Simulation summary

Crystal	Symmetry	System	Theory	Remark	Largest local magnetic moment (spin contribution) [μ_B]	experimental value
Mn1 O6 Sr2 Ti1	P4/mmm, no. 123	+1.6% (001) biaxial strain	SCAN	not the ground state	2.634	-
Cr2 O6 Se1	P4_2/mnm, no. 136	-	PBE+U	-	2.860	-
Cd1 Mn4 Ni3 O12	Im-3, no. 204	-	DFT (r2SCAN)	-	2.790	-
MnBr2 (manganese dibromide)	C2/m, no. 12	P = 0.5 GPa	r2SCAN+rVV10	-	4.490	MnBr2 (trigonal, P-3m1) at ambient pressure: ordered moment 5 μB (for Mn, 1.35 K)
Cl3 I3 Ti2	Amm2, no. 38	-1% strain applied along the [100] axis	optB88-vdW	-	0.001	-
Al1 Cr4 Cu1 S8	F-43m, no. 216	P = 12 GPa	DFT-PBEsol	-	2.624	Al1 Cr4 Cu1 S8 (F-43m) at ambient pressure: ordered moment 2.2 μB (for Cr, 2 K, powder neutron diffraction)
MnAl (manganese aluminum)	Pm-3m, no. 221	same cell size and shape as MnZn	DFT (r2SCAN)	-	3.298	unstrained MnAl (τ, P4/mmm): ordered moment 1.94 μB (for Mn)
Bi2 Fe1 O6 Sc1	R3, no. 146	+2.4% strain applied along the [0001] axis	RPBE	-	3.942	-
Mn1 O6 Sr2 Zr1	P4/mmm, no. 123	-	AM05	not the ground state	2.655	-
Ge2 Ni4 Sc1	P4_2/mnm, no. 136	-	DFT-PBE	-	0.000	-
Mn2 O6 Sn1 Ti1	R3, no. 146	same cell size and shape as Mn2ZrSnO6	DFT (r2SCAN)	-	4.506	-
Fe1 O6 Ru1 Sb2	C2/m, no. 12	P = 5 GPa	DFT-PBEsol	doubtful	3.014	-